Simulation summary

DFT (PBEsol) predicts that Cu2Sb-type manganese aluminum germanide in P4/nmm, #129 (ε = +2% along [001], all other strain components zero) (remark: without LO-TO splitting) has a top optical phonon of 316 cm⁻¹. B3LYP gives NaLiTeO4 in I-4 (+0.8% uniaxial strain along [110]) (remark: without LO-TO splitting) a top optical phonon of 786 cm⁻¹. HSE06+D3 gives LiI in P-3m1 (+1% uniaxial strain along [1-100]) (remark: without LO-TO splitting) a top optical phonon of 289 cm⁻¹. When LiI (Fm-3m) is measured, the highest zone-centre phonon is 144 cm⁻¹ (film, far-infrared transmission). DFT (PBEsol) gives potassium wolframate (K$_2$WO$_4$) in I$\bar{4}$2m, #121 (remark: without LO-TO splitting) a top optical phonon of 921 cm⁻¹. Experiment gives K2WO4 (C2/m) a highest zone-centre phonon of 927 cm⁻¹ (powder, Raman spectroscopy). r2SCAN meta-GGA predicts that Cu2CdPbSTe3 in Cm (remark: without LO-TO splitting) has a top optical phonon of 265 cm⁻¹. PET-OMat-S (machine-learned potential) gives YBiV2O8 in I-4m2 (remark: without LO-TO splitting) a top optical phonon of 853 cm⁻¹. HSE06+D3(BJ) gives ScSeF in C2/m, #12 (remark: without LO-TO splitting) a top optical phonon of 394 cm⁻¹. r2SCAN meta-GGA predicts that MgZr3N in Pmmm (-3.6% uniaxial strain along [100], other dimensions held) (remark: without LO-TO splitting) has a top optical phonon of 600 cm⁻¹. r2SCAN+D3(BJ) predicts that Hf2SnPtSe8 in P2/m (+2.4% uniaxial strain along [100], other dimensions held) (remark: without LO-TO splitting) has a top optical phonon of 240 cm⁻¹. SevenNet-0 (machine-learned potential) predicts that CaPtH₄ in No. 71 (remark: doubtful: it relaxed to a cell whose proportions differ from the given one's by over 8%; without LO-TO splitting) has a top optical phonon of 2065 cm⁻¹. r2SCAN meta-GGA predicts that Cs$_2$Rb$_2$CdP$_2$ in R$\bar{3}$m, #166 (remark: without LO-TO splitting) has a top optical phonon of 340 cm⁻¹. PET-OMat-S (machine-learned potential) gives dimanganese phosphide (Mn$_2$P) in I4/mcm, #140 (remark: without LO-TO splitting) a top optical phonon of 493 cm⁻¹.